Calculated properties

We ran r²SCAN on a neutral N vacancy (next to 2 Al and 2 Ga) in AlGaN2 (space group P-4m2) (32-atom cell) and found that its average outward relaxation of the first-neighbor shell around the defect is -0.030 Å and its maximum host-atom displacement Δr$_{max}$ is 0.070 Å.
When the (10$\bar{1}$0) surface plane of ordered Zr$_{0.5}$Ti$_{0.5}$ (space group P$\bar{3}$m1, trigonal) (10.5 Å thin film) is calculated with PBE (remark: doubtful: it includes the strain energy of another functional's geometry), the surface energy is 1.67 J m-2.
We ran r²SCAN on Mg$_3$Si$_2$GeN$_3$P$_3$ (space group P31m, trigonal) and found that its harmonic mean of the directional hole effective masses is 0.404 mₑ.
When the (1 0 0) surface plane of In$_2$AlSb$_3$ (space group I$\bar{4}$m2, tetragonal) (9.1 Å thin film) is calculated with PBEsol, the mean nearest-neighbor separation is 2.739 Å, the slab thickness between the outermost nuclei is 7.443 Å and the closest atom–atom distance is 2.648 Å.
When Br substituting for Se (4-fold site) in CsAg4Se3 (space group P4/mmm) (1 in 12) is calculated with LDA, the density of states within about 0.4 eV of the Fermi energy is 0.309 states/eV per atom.
We ran HSE06 on BaPbTi$_2$O$_6$ (space group Pmm2, orthorhombic) and found that its calculated maximum gap around the Fermi energy is 3.277 eV and its calculated gap between the highest occupied and lowest unoccupied levels is 3.277 eV.
When the (0001) surface plane of hexagonal tantalum disilicide (6.6 Å thin film) is calculated with vdW-DF-cx (remark: doubtful: it includes the strain energy of another functional's geometry), the surface energy is 2.73 J m-2.
We ran vdW-DF-cx on a neutral missing Ag atom (v$_{\mathrm{Ag}}$) in silver tetrafluoroaurate (AgAuF$_4$) (space group I4/mcm, tetragonal) (simulation box of 24 atoms) and found that its total spin moment per cell is 0.981 Bohr magnetons and its highest spin magnetic moment among all atomic sites is 0.206 Bohr magnetons.
We ran PBE+D3(BJ) on a sheet of ordered Zr$_{0.5}$Ti$_{0.5}$Se$_2$ (space group P2/m, monoclinic) (2-layer) and found that its mean nearest-neighbor separation is 2.586 Å, its out-of-plane distance between the outermost atoms is 9.211 Å and its average spacing between neighboring layers is 5.990 Å.
When the (1 0 0) surface plane of ordered Sn$_{0.5}$Si$_{0.5}$O$_2$ (space group P2$_1$, monoclinic) (4.6 Å thin film) is calculated with PBE, the surface energy is 0.38 J m-2.
When a sheet of InTe (space group P-6m2) (2 layers) is calculated with PBE+D3(BJ) (remark: doubtful), the E$_{vac}$ − E$_{CBM}$ is 4.06 eV.
We ran HSEsol on In$_2$Ga$_2$Se$_3$Te (space group R3m, rhombohedral) and found that its calculated maximum gap around the Fermi energy is 0.606 eV and its calculated gap between the highest occupied and lowest unoccupied levels is 0.606 eV.
When O-site N (N$_{\mathrm{O}}$) in layered lithium niobite (sublattice concentration 1/16) is calculated with optB88-vdW, the calculated maximum gap around the Fermi energy is 1.251 eV and the calculated gap between the highest occupied and lowest unoccupied levels is 0.000 eV.
We ran PBEsol on the (11$\bar{2}$0) surface plane of TiWN (space group P3m1, trigonal) (6.0 Å thin film) and found that its surface energy is 3.00 J m-2.
We ran PBE0@PBE on the (100) surface of monoclinic AlNbO4 (space group C2/m) (17.5 Å film) and found that its E$_{vac}$ − E$_{CBM}$ is 3.38 eV.
We ran LDA on InBiGaAlSb$_4$ (space group I$\bar{4}$, tetragonal) and found that its volume per atom is 32.7 A^3/atom.
We ran PBE+rVV10L on the (0 0 1) surface plane of B1 zirconium(III) nitride (20.5 Å thin film) and found that its calculated band gap E$_g$ is 0.00 eV. As measured, bulk ZrN (Fm-3m) has a band gap of 0 eV (a metal, no gap).
When a sheet of GeBi$_2$SeTe$_3$ (space group R3m, rhombohedral) (2-layer) is calculated with rev-vdW-DF2, the mean nearest-neighbor separation is 3.000 Å, the out-of-plane distance between the outermost atoms is 24.82 Å and the average spacing between neighboring layers is 13.84 Å.
When the (0 0 1) surface plane of rock-salt vanadium(IV) carbide (space group Fm$\bar{3}$m, cubic) (12.3 Å thin film) is calculated with LDA, the density of states within about 0.2 eV of the Fermi energy is 0.542 states/eV per atom.
We ran PBE on the (001) surface of rock-salt HfC (space group Fm-3m) (6.9 Å film) and found that its work function Φ is 3.64 eV. As measured, HfC (Fm-3m) has a work function of 3.3 eV (approximate value).
We ran PBEsol on the (0 0 1) surface plane of cobalt metal (Co) (space group Fm$\bar{3}$m, cubic) (12.2 Å thin film) and found that its density of states within about 0.2 eV of the Fermi energy is 1.147 states/eV per atom, its spin polarisation of the electronic states near the Fermi level is -73.85 % and its highest spin magnetic moment among all atomic sites is 1.839 Bohr magnetons.
When the (1 1 0) surface plane of W$_2$Mo$_5$ (space group C2/m, monoclinic) (8.7 Å thin film) is calculated with PBE, the mean nearest-neighbor separation is 2.619 Å, the slab thickness between the outermost nuclei is 7.697 Å and the closest atom–atom distance is 2.543 Å.
When a neutral missing Ti atom (v$_{\mathrm{Ti}}$) in TiMoAl$_4$ (space group Amm2, orthorhombic) (-1% biaxial strain in the (010) plane of the ordered structure, 36-atom supercell, referenced to the pure elements) is calculated with PET-OMat-S (machine-learned potential) (remark: doubtful: the cell isn't fully relaxed), the E$_{form}$ is 1.50 eV.
We ran PBEsol on the (1 1 1) surface plane of L12 MgAg$_3$ (space group Pm$\bar{3}$m, cubic) (7.1 Å thin film) and found that its work function Φ is 4.32 eV.
When neutral O in an interstitial position (O$_{\mathrm{i}}$) in Mo$_2$GaC MAX phase (simulation box of 32 atoms) is calculated with PBEsol, the maximum host-atom displacement Δr$_{max}$ is 0.174 Å.
When the (110) surface of TaNbRu2 (space group P4/mmm) (4.3 Å film) is calculated with PBEsol, the density of states within about 0.2 eV of the Fermi energy is 0.988 states/eV per atom.
When a sheet of δ-gallium monoselenide (1 layer thick) is calculated with GLLB-SC, the m$_e$* is 0.17 mₑ.
When the (0 0 1) surface plane of WGeSi (space group Cmcm, orthorhombic) (9.3 Å thin film) is calculated with r²SCAN (remark: doubtful: it includes the strain energy of another functional's geometry), the surface energy is 2.06 J m-2.
We ran PBE on the (0 0 1) surface plane of tetragonal molybdenum(IV) oxide (6.4 Å thin film) and found that its work function Φ is 4.63 eV. When MoO2 (monoclinic distorted rutile, P21/c) is measured, the work function is 5.15 eV (VLEED).
When the (0 1 0) surface plane of lanthanum orthotantalate (LaTaO$_4$) (space group C2/c, monoclinic) (5.7 Å thin film) is calculated with PBEsol, the surface energy is 1.14 J m-2.
We ran PBEsol on the (1 1 0) surface plane of B1 aluminium nitride (8.6 Å thin film) and found that its surface energy is 3.45 J m-2.
When the (0001) surface plane of CrSi2-type tantalum digermanide (9.0 Å thin film) is calculated with r²SCAN, the density of states within about 0.2 eV of the Fermi energy is 0.625 states/eV per atom.